Computed values

Calculations on magnesium lanthanum titanium oxide (MgLa2TiO6) (R-3, #148) with DFT (PBEsol) yield an average volume per atom of 12 Å³/atom. When MgLa2TiO6 (P21/c) is measured, the volume is 12.10 Å³/atom (diffraction).
With SevenNet-0 (machine-learned potential), we obtain for SnSi3Ge4 (R3m) (-1.2% biaxial strain in the (10-10) plane) an average volume per atom of 23 Å³/atom.
Calculations on intermetallic Lu6AuCd (Pm-3, #200) (at 6 GPa) with DFT (PBE) yield an average volume per atom of 24 Å³/atom.
With r2SCAN meta-GGA, we obtain for defect chalcopyrite ZnIn2Se4 (+2.25% biaxial strain in the (001) plane) an average volume per atom of 28 Å³/atom. Measurements on unstrained ZnIn2Se4 (I-4) find a volume of 26.60 Å³/atom (diffraction).